Calculated properties

With PBE+D3(BJ), we obtain for BiVS2Se2 in Pm a cell parameter a of 5.472 Å, a lattice parameter b of 3.589 Å, a unit-cell parameter c of 6.805 Å, a volumetric mass density of 5.995 g/cc, an average nearest-neighbor distance of 2.456 Å and a lattice parameter β (conventional cell) of 92.60 deg.
Calculations on ordered Hf0.5Zr0.5O2 in Pc, No. 7 with PBE yield a cell parameter a of 5.175 Å, a lattice parameter b of 5.227 Å, a unit-cell parameter c of 5.365 Å, a volumetric mass density of 7.747 g/cc, an average nearest-neighbor distance of 2.090 Å and a lattice parameter β (conventional cell) of 99.66 deg.
Calculations on Zr2V3Fe in R-3m, No. 166 with PBEsol yield a cell parameter a of 5.161 Å and a unit-cell parameter c of 11.95 Å.
Calculations on a Sb-for-Si substitution (next to 2 Ge and 2 Si) in Si2CGe in Pmm2, No. 25 (1 out of 16) with PBE yield a cell parameter a of 3.497 Å, a lattice parameter b of 3.623 Å, a unit-cell parameter c of 5.133 Å, an average nearest-neighbor distance at the 4-coordinate dopant site of 2.525 Å and a ΔV_atom/V_atom of 2.253 %.
With r²SCAN, we obtain for In5GaAs6 in P-4m2, No. 115 a cell parameter a of 4.288 Å and a unit-cell parameter c of 17.97 Å.
With PBEsol, we obtain for Na2PS3 in C2/m a cell parameter a of 6.719 Å, a lattice parameter b of 11.11 Å and a unit-cell parameter c of 7.506 Å. Experimentally, it has a = 6.736, b = 11.2, c = 7.531 Å (293 K, powder X-ray diffraction, on the paper's own axes).
With PBEsol, we obtain for Cl substituting for Te in PbCdTe2 in R-3m (1 in 14) a cell parameter a of 4.416 Å, a unit-cell parameter c of 21.16 Å, an average nearest-neighbor distance at the 6-coordinate dopant site of 3.188 Å and a ΔV_atom/V_atom of 0.266 %.
With PBE, we obtain for In3Ga3P2Sb4 in P2 a cell parameter a of 6.200 Å, a lattice parameter b of 6.279 Å and a unit-cell parameter c of 9.709 Å.
With PBE+D3(BJ), we obtain for ordered In0.5Ga0.5Se in C2/m, No. 12 a cell parameter a of 11.93 Å, a lattice parameter b of 3.968 Å, a unit-cell parameter c of 9.410 Å, a volumetric mass density of 5.798 g/cc, an average nearest-neighbor distance of 2.585 Å and a lattice parameter β (conventional cell) of 118.2 deg.
With PBEsol, we obtain for RbLiS in P4/nmm, No. 129 a cell parameter a of 4.375 Å, a unit-cell parameter c of 7.195 Å, a volumetric mass density of 3.002 g/cc, an average nearest-neighbor distance of 2.785 Å and a separation of the closest pair of atoms of 2.535 Å. As measured, it has a = 4.429, c = 7.236 Å (anti-PbFCl).
With PBEsol, we obtain for an Al-for-Zn substitution (site 1 of 4) in MgZn2O3 in Cm, No. 8 (1 out of 12) a cell parameter a of 11.78 Å, a lattice parameter b of 3.257 Å, a unit-cell parameter c of 7.660 Å, an average nearest-neighbor distance at the 4-coordinate dopant site of 1.802 Å and a ΔV_atom/V_atom of 0.027 %.
Calculations on a Br-for-Se substitution (next to 2 Ge and 1 Sn) in ordered Sn0.25Ge0.75S0.25Se0.75 in Pm, No. 6 (1 out of 12) with rVV10 yield a cell parameter a of 4.471 Å, a lattice parameter b of 3.959 Å, a unit-cell parameter c of 11.39 Å, an average nearest-neighbor distance at the 3-coordinate dopant site of 2.976 Å and a ΔV_atom/V_atom of -0.340 %.
With r²SCAN, we obtain for glaserite-type K1.5Na0.5SeO4 a cell parameter a of 5.840 Å, a unit-cell parameter c of 7.478 Å, a volumetric mass density of 3.204 g/cc, an average nearest-neighbor distance of 1.914 Å and an average distance d_avg from Se to the 4 nearest atoms of 1.647 Å. Experimentally, it has a = 5.906, c = 7.552 Å (diffraction).
Calculations on ordered Si0.5Ge0.5 in Pmm2, No. 25 with LDA yield a cell parameter a of 3.896 Å, a lattice parameter b of 11.68 Å and a unit-cell parameter c of 5.483 Å.
With PBEsol, we obtain for SnGe6C in P3m1 a cell parameter a of 3.894 Å and a unit-cell parameter c of 12.86 Å.
With PBEsol, we obtain for Nb2CrFe in P4/mmm, No. 123 a cell parameter a of 3.044 Å, a unit-cell parameter c of 6.050 Å, a volumetric mass density of 8.701 g/cc, an average nearest-neighbor distance of 2.629 Å and a separation of the closest pair of atoms of 2.628 Å.
Calculations on δ-WN in P-6m2 with LDA yield a cell parameter a of 2.825 Å, a unit-cell parameter c of 2.846 Å, a volumetric mass density of 16.70 g/cc, an average nearest-neighbor distance of 2.164 Å and a separation of the closest pair of atoms of 2.164 Å. Experiment gives it a = 2.893, c = 2.826 Å (simple hexagonal, 298 K) and a density of 15940 kg/m³ (hexagonal).
With r²SCAN, we obtain for a Ge-for-Al substitution (next to 3 P and 1 Sb) in In4Al2P3Sb3 in Cm, No. 8 (Ge doping level: 16.7%) a cell parameter a of 16.02 Å, a lattice parameter b of 4.281 Å, a unit-cell parameter c of 10.26 Å, an average nearest-neighbor distance at the 4-coordinate dopant site of 2.683 Å and a ΔV_atom/V_atom of 0.395 %.
Calculations on TiSiC2 in P3m1, No. 156 with r²SCAN yield a cell parameter a of 3.188 Å and a unit-cell parameter c of 15.94 Å.
With PBEsol, we obtain for MoRh in P-6m2, No. 187 a cell parameter a of 2.744 Å, a unit-cell parameter c of 4.389 Å, a volumetric mass density of 11.54 g/cc, an average nearest-neighbor distance of 2.707 Å and a separation of the closest pair of atoms of 2.707 Å.
With PBE+D3(BJ), we obtain for ordered W0.5Mo0.5S1.5Se0.5 in Pm, No. 6 a cell parameter a of 5.515 Å, a lattice parameter b of 3.185 Å, a unit-cell parameter c of 6.388 Å, a volumetric mass density of 7.028 g/cc, an average nearest-neighbor distance of 2.423 Å and a lattice parameter β (conventional cell) of 106.6 deg.
Calculations on YGe2TaO8 in I-4, No. 82 with PBEsol yield a cell parameter a of 4.867 Å, a unit-cell parameter c of 10.65 Å, a volumetric mass density of 7.147 g/cc and an average nearest-neighbor distance of 1.842 Å.
With PBE, we obtain for Al substituting for Si (site 4 of 9) in Ge7Si9 in P3m1 (1 in 27) a cell parameter a of 3.941 Å, a unit-cell parameter c of 26.15 Å, an average nearest-neighbor distance at the 4-coordinate dopant site of 2.464 Å and a ΔV_atom/V_atom of 0.496 %.
Calculations on a Se-for-Cl substitution (next to 6 K) in K2NaCl3 in P-3m1, No. 164 (+1.5% (0001) biaxial strain ({111} of the parent cubic lattice), 16.7% Se-doped) with PBEsol yield a cell parameter a of 4.314 Å, a unit-cell parameter c of 10.69 Å, an average nearest-neighbor distance at the 6-coordinate dopant site of 3.338 Å and a ΔV_atom/V_atom of 3.907 %.